First-principles data

r2SCAN+rVV10 predicts that Sn2BiNbO6 (R3) (remark: without LO-TO splitting) has a highest optical phonon frequency at Γ of 716 cm-1.
DFT (PBEsol) gives ordered ZnS0.2Te0.8 (Imm2) (remark: without LO-TO splitting) a highest optical phonon frequency at Γ of 297 cm-1.
SevenNet-l3i5 (machine-learned potential) predicts that Ca4TaNbN6 (C2) (remark: without LO-TO splitting) has a highest optical phonon frequency at Γ of 615 cm-1.
WC gives PbTiZn2O6 (R3) (remark: without LO-TO splitting) a highest optical phonon frequency at Γ of 660 cm-1.
r2SCAN meta-GGA predicts that GaZn2LiS4 (I-42m) (at 15 GPa) (remark: without LO-TO splitting) has a highest optical phonon frequency at Γ of 569 cm-1.
rVV10 gives AsCl2Br (P1) (remark: without LO-TO splitting) a highest optical phonon frequency at Γ of 315 cm-1.
GFN1-xTB (tight binding) gives Ga4N3As (P3m1) (remark: without LO-TO splitting) a highest optical phonon frequency at Γ of 460 cm-1.
DFT (PBEsol) predicts that WC-type zirconium monotelluride (+0.75% uniaxial deformation along [11-20]) (remark: without LO-TO splitting) has a highest optical phonon frequency at Γ of 210 cm-1.
DFT (PBEsol) gives V2WTaGe2 (P4mm) (remark: without LO-TO splitting) a highest optical phonon frequency at Γ of 327 cm-1.
HSE06 hybrid DFT gives InAg2CaS4 (I-42m) (remark: without LO-TO splitting) a highest optical phonon frequency at Γ of 322 cm-1.
DFT (PBEsol) predicts that AlW (Cmcm) (remark: without LO-TO splitting) has a highest optical phonon frequency at Γ of 415 cm-1.
r2SCAN meta-GGA gives PdNb2 (I4/mcm) (-0.8% biaxial strain parallel to (001)) (remark: without LO-TO splitting) a highest optical phonon frequency at Γ of 297 cm-1.
PET-MAD-S 1.6 (machine-learned potential) predicts that Ga2InP3 (I-4m2) (at 8 GPa) (remark: without LO-TO splitting) has a highest optical phonon frequency at Γ of 403 cm-1.
rVV10 predicts that Au3PO4 (P-3m1) (remark: without LO-TO splitting) has a highest optical phonon frequency at Γ of 878 cm-1.
HSE06 hybrid DFT gives SnPtPd2 (P4/mmm) (-4.5% biaxial strain parallel to (001), zero out-of-plane strain) (remark: without LO-TO splitting) a highest optical phonon frequency at Γ of 255 cm-1.
r2SCAN meta-GGA predicts that Zr2NbCo2 (Immm) (+3.6% biaxial strain in the (001) plane) (remark: without LO-TO splitting) has a highest optical phonon frequency at Γ of 214 cm-1.
r2SCAN meta-GGA gives 10H-carborundum (P3m1) (remark: without LO-TO splitting) a highest optical phonon frequency at Γ of 965 cm-1. In the lab, SiC (3C (zinc blende), F-43m) shows a highest zone-centre phonon of 797.5 cm⁻¹ (292 K, FTIR reflectance).
DFT (PBEsol) predicts that Au2PtIn (I4/mmm) (remark: without LO-TO splitting) has a highest optical phonon frequency at Γ of 147 cm-1.
HISS gives γ-titanium monoaluminide (-3% uniaxial deformation along [001]) (remark: without LO-TO splitting) a highest optical phonon frequency at Γ of 326 cm-1.
PET-OMat-S (machine-learned potential) predicts that Sn3SSe2 (C2/c) (remark: without LO-TO splitting) has a highest optical phonon frequency at Γ of 162 cm-1.
r2SCAN meta-GGA gives AlGa6N7 (R3m) (remark: without LO-TO splitting) a highest optical phonon frequency at Γ of 805 cm-1.
SevenNet-0 (machine-learned potential) gives PbAg2S3 (Cmc21) (remark: without LO-TO splitting) a highest optical phonon frequency at Γ of 249 cm-1.
r2SCAN meta-GGA predicts that ordered Si0.2Ge0.8 (R3m) (remark: without LO-TO splitting) has a highest optical phonon frequency at Γ of 405 cm-1.
HSE06 hybrid DFT gives MnSiAl (P42/mmc) (remark: doubtful; without LO-TO splitting) a highest optical phonon frequency at Γ of 417 cm-1.